Calculated properties

Within r2SCAN+rVV10, rhombohedral CaTeCl6 in R-3 is found to have a cell volume per atom of 27 Å^3/atom.
Within r2SCAN meta-GGA, hexagonal SnZnLu in P63/mmc is found to have a cell volume per atom of 22 Å^3/atom.
orthorhombic Pt3CuO4 in Pmmm was studied in r2SCAN meta-GGA, where its cell volume per atom equals 12 Å^3/atom.
Within r2SCAN meta-GGA, Li4ZnN2 in R-3m is found to have a cell volume per atom of 10 Å^3/atom.
orthorhombic BaLiBr3 in Cmcm was studied in r2SCAN+rVV10, where its cell volume per atom equals 28 Å^3/atom.
orthorhombic Au5Mg4LiGe5 in Imm2 was studied in r2SCAN meta-GGA, where its cell volume per atom equals 19 Å^3/atom.
orthorhombic HgYCsSe3 in Cmcm was studied in r2SCAN+rVV10, where its cell volume per atom equals 31 Å^3/atom. In experiments on it, the volume is 30.65 Å³/atom (153 K, diffraction).
Within HSE06 hybrid DFT, triclinic In3Cu2Si6As9 in P1 is found to have a cell volume per atom of 23 Å^3/atom.
cubic PtPdMgLu in F-43m was studied in r2SCAN meta-GGA, where its cell volume per atom equals 18 Å^3/atom.
Within r2SCAN+rVV10, hexagonal CdRbAs in P63/mmc is found to have a cell volume per atom of 31 Å^3/atom.
LaNiSb in P63/mmc was studied in r2SCAN+rVV10, where its cell volume per atom equals 24 Å^3/atom.
Within r2SCAN meta-GGA, orthorhombic Hg2Rb in Imma is found to have a cell volume per atom of 35 Å^3/atom.